Simulation summary

At the GGA-PBE level, trigonal B2AlP2As(11-20) surface [P3m1] (3.5 Å thick) shows a theoretical band gap of 1.44 eV. According to r2SCAN meta-GGA, monoclinic Ni2GeSi(001) surface [P2_1/m] (5.8 Å thick) has a theoretical band gap of 0.00 eV. At the r2SCAN meta-GGA level, orthorhombic intermetallic PdAuSn8(010) surface [C222] (5.8 Å thick) shows a theoretical band gap of 0.00 eV. According to HSE06@PBE, monoclinic cadmium aluminum sulfide CdAl2S4 [C2] has a theoretical band gap of 3.86 eV. As measured, CdAl2S4 (I-4) has a band gap of 3.82 eV (single crystal, 295 K, transmittance and reflectance). At the LDA+U level, monoclinic hafnium titanium vanadium oxide HfTiV2O8 [Pm] shows a theoretical band gap of 1.22 eV. At the PBEsol+D3 level, a two-dimensional crystal of InGaSeS shows a theoretical band gap of 1.92 eV. At the DFT-LDA level, monoclinic Ge2AsP [Cm] shows a theoretical band gap of 0.25 eV. According to GLLB-SC, the (110) face of gallium arsenide GaAs (18.4 Å thick) has a theoretical band gap of 1.53 eV. Measurements on bulk GaAs (cubic, F-43m) find a band gap of 1.4 eV (298 K). At the r2SCAN meta-GGA level, a two-dimensional crystal of molybdenum sulfide MoS2 shows a theoretical band gap of 1.76 eV. According to r2SCAN+rVV10, monoclinic lead tin telluride PbSnTe2 [C2/m] has a theoretical band gap of 0.53 eV. At the GW (G₀W₀@PBEsol) level, rhombohedral MgGeTi2O6 [R3] shows a theoretical band gap of 2.66 eV. At the GGA-PBEsol level, monoclinic titanium vanadium cobalt silicide TiV3Co4Si4 [Pm] shows a theoretical band gap of 0.00 eV. At the HSE06@PBE level, rhombohedral magnesium zinc selenide MgZnSe2 [R3m] shows a theoretical band gap of 2.80 eV. At the GGA-PBEsol level, a two-dimensional crystal of Al4In2TeSe3S2 shows a theoretical band gap of 2.03 eV. At the DFT-LDA level, a sheet of PbSnI6 [R3] (1 layer) shows a theoretical band gap of 0.77 eV. At the DFT-LDA level, a two-dimensional crystal of rhombohedral Sb2SeTe2 [R-3m] (2-layer-thick film) shows a theoretical band gap of 0.40 eV. Experimentally, bulk Sb2SeTe2 (alloy, R-3m) has a band gap of 0.24 eV (300 K, infrared transmission). According to PBE+D3(BJ), cubic K4I3Cl [Pm-3m] has a theoretical band gap of 4.18 eV. According to GW (G₀W₀@PBE), orthorhombic scandium aluminum indium nitride ScAl2InN4 [Cmmm] has a theoretical band gap of 2.62 eV. According to GGA-PBEsol, Sc2TaNbO8 [C222] has a theoretical band gap of 2.33 eV. At the HSEsol level, a two-dimensional crystal of PVC2 shows a theoretical band gap of 0.67 eV. According to HSE06@PBE, the (11-20) surface of CuPt-ordered Ga2PAs [R3m] (5.9 Å film) has a theoretical band gap of 0.85 eV. Experiment gives bulk GaP0.5As0.5 (alloy, F-43m) a band gap of 2.05 eV. At the GGA-PBEsol level, the (100) surface of alpha-cristobalite SiO2 [P41212] (5.0 Å film) shows a theoretical band gap of 5.70 eV. In the lab, bulk SiO2 (phase not stated) shows a band gap of 9.0 eV (indirect). At the MS2 level, AgCd [R-3m] shows a theoretical band gap of 0.00 eV. When AgCd (Pm-3m) is measured, the band gap is 0 eV (metallic, no gap). According to GW (G₀W₀@PBEsol), Al4Sb3As [P-43m] has a theoretical band gap of 1.36 eV.